Calculated properties

According to r2SCAN, Hf2N2O [No. 139] has an atomic volume of 17.1 Å³/atom.
According to SOGGA, HgCd5S2Te4 [No. 156] has an atomic volume of 30.6 Å³/atom.
As measured, unstrained MgMoN2 (P63/mmc) has a volume of 9.68 Å³/atom (298 K, diffraction). According to AM05, MgMoN2 [No. 194] (-3% isotropic strain within the (10-10) plane) has an atomic volume of 9.2 Å³/atom.
According to PBEsol, Na2PdS2 [No. 36] has an atomic volume of 19.7 Å³/atom.
Experimentally, InSb (F-43m) has a volume of 34.12 Å³/atom (diffraction). At the MS2 level, zinc-blende InSb [F-43m] shows an atomic volume of 34.6 Å³/atom.
According to vdW-DF-cx, RbLi2SbBr6 [No. 148] (-1.6% isotropic strain within the (0001) plane) has an atomic volume of 31.7 Å³/atom.
In experiments on unstrained PbTe (Fm-3m), the volume is 33.61 Å³/atom (298 K, diffraction). According to r²SCAN+SOC, rock-salt lead telluride (+0.75% [110] uniaxial strain) has an atomic volume of 34.8 Å³/atom.
At the PET-OMAD-S (machine-learned potential) level, Rb2AgInCl6 double perovskite [Fm-3m] shows an atomic volume of 27.4 Å³/atom.
At the HSE06 level, Sr2Pd2Ag [Immm] shows an atomic volume of 25.0 Å³/atom.
At the MACE-MPA-0 (machine-learned potential) level, NaIn2I3 [Immm] shows an atomic volume of 41.2 Å³/atom.
At the rigid-ion Morse (force field) level, SnGeO4 [P21/c] shows an atomic volume of 10.0 Å³/atom.
At the optB88-vdW level, Rb2LuScS4 [No. 164] shows an atomic volume of 25.3 Å³/atom.